Calculated properties

1. cubic Laves phase YAl2: DFT-PBEsol bulk modulus 84 GPa; vs experimental value: bulk modulus = 80 GPa
2. Na4I3Br in #221: DFT (LDA) bulk modulus 22 GPa
3. CuInTe2 in I-42d, at 1.5 GPa: DFT-PBEsol bulk modulus 58 GPa; vs experimental value: CuInTe2 (I-42d) at ambient pressure: bulk modulus = 36 GPa
4. zincblende AlAs in #216: DFT-PBEsol bulk modulus 72 GPa; vs experimental value: bulk modulus = 74 GPa (zincblende)
5. rocksalt SnSe in #225: PET-OMAD-S (machine-learned potential) bulk modulus 57 GPa; vs experimental value: SnSe (GeS-type orthorhombic (Phase I), Pnma): bulk modulus = 39.8 GPa (powder, 300 K, EOS fit to synchrotron XRD P-V data)
6. Nb2Si2CN in #99: PET-MAD-S 1.6 (machine-learned potential) bulk modulus 223 GPa
7. ZrIr3 in #221, on the lattice of TiIr3: PET-OMAD-S (machine-learned potential) bulk modulus 387 GPa
8. K2CaMgF6 in #225: PET-MAD-S 1.6 (machine-learned potential) bulk modulus 64 GPa
9. Al2NP in Pmc21: PET-OMat-S (machine-learned potential) bulk modulus 120 GPa
10. MgB2SnO6 in #148: DFT-PBEsol bulk modulus 147 GPa
11. HfTiC2 in P4/nmm: DFT-PBEsol bulk modulus 251 GPa
12. rocksalt TiC: DFT (LDA) bulk modulus 284 GPa; vs experimental value: bulk modulus = 242 GPa (cubic, polycrystal, 293 K)
13. Li2PtAl in #216: DFT-PBEsol bulk modulus 92 GPa
14. W5Mo3 in #155: EAM (force field) bulk modulus 279 GPa
15. LiPd in #187: DFT-PBEsol bulk modulus 93 GPa
16. Hf2CuAl in #123, on the lattice of Ti2CuAl: PET-OMat-S (machine-learned potential) bulk modulus 208 GPa
17. TiVC2 in #123: DFT-PBEsol bulk modulus 296 GPa
18. B2 IrAl in #221: DFT-PBEsol bulk modulus 248 GPa
19. cubic ZnS: PET-OMAD-S (machine-learned potential) bulk modulus 76 GPa; vs experimental value: bulk modulus = 75 GPa (zincblende)
20. InGaN2 in P3m1, +2.4% biaxial strain in the (0001) plane: DFT-PBEsol bulk modulus 134 GPa
21. 3C-SiC in F-43m: PET-OMAD-S (machine-learned potential) bulk modulus 213 GPa; vs experimental value: bulk modulus = 225 GPa (cubic)
22. O3-NaRhO2: DFT-PBEsol bulk modulus 129 GPa
23. Cd2SSe in #115, -1.6% biaxial strain in the (001) plane: DFT-PBEsol bulk modulus 59 GPa
24. α-NaFeO2-type KBiS2: DFT-PBEsol bulk modulus 42 GPa